First-principles data

Compound; Space group; System; Theory; Cell volume per atom [Å3/atom]; measured
cupric sulfide; P4_2/mmc, No. 131; -0.8% [100] uniaxial strain; optB88-vdW; 18.5; unstrained CuS (P63/mmc): volume = 17.01 Å³/atom (diffraction)
Cr3PtN; Pm-3m; +2.4% biaxial strain in the (111) plane; GGA-PBEsol; 11.2; -
TaWCSi; R3m, No. 160; ε_biax = -1% in the (0001) plane; GGA-PBE; 13.6; -
SrAl2PbO6; P4/mmm; -; GGA-PBEsol; 10.7; -
L10 NiFe; P4/mmm; -; SevenNet-0 (machine-learned potential); 11.3; volume = 11.49 Å³/atom (diffraction)
Ga2AlSb2As; P3m1, No. 156; -; GGA-PBEsol; 26.7; -
Hg2SSe; P3m1; -; SevenNet-l3i5 (machine-learned potential); 29.0; -
ZrTaSi4; F222, No. 22; +3% [001] uniaxial strain; GGA-PBEsol; 15.5; -
GaGe2SbSe5; P3m1, No. 156; -; rev-vdW-DF2; 23.5; -
indium gallium zinc oxide; Imma, No. 74; -; GGA-PBE; 12.0; -
CsRbPb2Br6; P4/mmm; -; GGA-PBEsol; 40.2; -
CrCuTe2; P4/mmm; -; PET-OMat-S (machine-learned potential); 22.1; -